Calculated properties

We ran PBEsol on AlP (P42/mnm, #136) (remark: without LO-TO splitting) and found that its ω_max(Γ) is 460 1/cm. When Cd2InPN4 (Pmn21, #31) is calculated with PBEsol (remark: without LO-TO splitting), the ω_max(Γ) is 890 1/cm. When Cd3Zn2Se2Te3 (Imm2) (-2% biaxial strain in the (010) plane) is calculated with PBEsol (remark: without LO-TO splitting), the ω_max(Γ) is 204 1/cm. When ordered RhCd0.5Mg1.5 (Cmmm, #65) is calculated with PBEsol (remark: without LO-TO splitting), the ω_max(Γ) is 315 1/cm. When Ba2InAsO6 (Fm-3m, #225) is calculated with PBEsol (remark: without LO-TO splitting), the ω_max(Γ) is 708 1/cm. When ScInN2 (R3m) (-1.5% biaxial strain in the (0001) plane, other dimensions held) is calculated with PBEsol (remark: without LO-TO splitting), the ω_max(Γ) is 608 1/cm. We ran r2SCAN on Sn5S2Se2Te (R3m, #160) (+1.2% isotropic strain within the (10-10) plane) (remark: without LO-TO splitting) and found that its ω_max(Γ) is 219 1/cm. We ran r2SCAN on hexagonal diamond Si (-1% isotropic strain within the (11-20) plane) (remark: without LO-TO splitting) and found that its ω_max(Γ) is 523 1/cm. In the lab, unstrained Si (4-layer polytype, P63/mmc) shows a highest zone-centre phonon of 516 cm⁻¹ (powder, Raman at room temperature).